Computed values

Ca3As2P (space group P-62m), +1.5% uniaxial strain along [0001], other dimensions held
functional: HSE06
calculated Eg: 0.44 eV

LiInO2 (space group R-3m)
functional: CAM-B3LYP
calculated Eg: 7.19 eV
measured: LiInO2 (I41/amd): optical gap 4.0 eV (from a Tauc plot, at an unstated temperature, by diffuse reflectance, on a powder)

VNb₂C₂ (space group Immm)
functional: r²SCAN+SOC
calculated Eg: 0.00 eV

Mg₂CdHgSe₄ (space group Pm)
functional: HSE06
calculated Eg: 1.75 eV

β-Pt₂Si
functional: HSE06
calculated Eg: 0.00 eV

RbMg₄P₂As (space group P4/mmm)
functional: sX-LDA
calculated Eg: 1.39 eV

NaBeP (space group P6₃/mmc)
functional: HSE06
calculated Eg: 2.20 eV

Zr4Fe2Pd2Bi3Sb (space group C2)
functional: LDA+U
calculated Eg: 0.64 eV